According to DFT-r2SCAN, the (131) C49 TiGe2 surface has a surface energy of 1.11 J/m2.

According to DFT-r2SCAN, perovskite LaScO3 has a cell volume per atom of 13.3 A^3/atom. Measurements on LaScO3 (Pnma) find a volume of 13.31 Å³/atom (diffraction).

At the DFT-HSE06 level, CaCu2S2 (space group #164) shows a calculated E_gap of 2.48 eV.

According to r2SCAN+U, a neutral Zn vacancy in Li2Zn2Mo3O12 (space group Pnma) has a change in net spin moment caused by a single vacancy of 1.86 μ_B.

At the DFT-r2SCAN level, the (112) Ti4MoIr3 surface (space group #139) shows a surface energy of 2.70 J/m2.

At the r2SCAN+U+rVV10 level, CuV(PO4)2 (space group P-1) shows an E_f of -2.20 eV per atom.

At the G₀W₀@r2SCAN (with r2SCAN's spin-orbit coupling added) level, LiPbI3 (space group P21/m) shows a calculated direct QP gap (G₀W₀+SOC) of 3.46 eV and a calculated difference between the direct and fundamental band gaps (G0W0+SOC) of 0.08 eV.

At the r2SCAN+rVV10 level, the (10-10) surface of LaPt4Ga6 (space group P-6m2) shows a surface energy of 1.46 J/m2.

According to r2SCANh, Ca8ScIn15O32 (space group #166) has a cell volume per atom of 14.1 A^3/atom.

According to r2SCAN+U, Sr4Ca3Co4Sn(PO4)8 (space group #1) has a cell volume per atom of 12.7 A^3/atom.

According to DFT-r2SCAN, Zn3Ta2O8 (space group #15) has an electron polaron level below the CBM of 1.45 eV and a self-trapping energy EST for electrons of 0.40 eV.

At the DFT-r2SCAN level, ThFeC (space group P42/mmc) shows a maximum on-site magnetic moment of 2.10 μ_B, a magnetization of 0.00 T, an absolute value of the spin polarization at EF of 0.00 % and a FM stabilisation energy against the most favourable competing order of -171 meV per magnetic atom.

According to r2SCANh, Ag3AsS4 (space group Pmn21) has a calculated E_gap of 1.55 eV.

According to DFT-r2SCAN, the (10-14) Zr2Nb3Re surface (space group #166) has a surface energy of 2.46 J/m2.

According to DFT-r2SCAN, Ho8Cu8HgPb7 (space group #42) (remark: 4f moments left out) has a net magnetization of 0.00 μB per atom.

At the DFT-r2SCAN level, Nb2CrB2 (space group #127) shows an E_f of -0.66 eV per atom.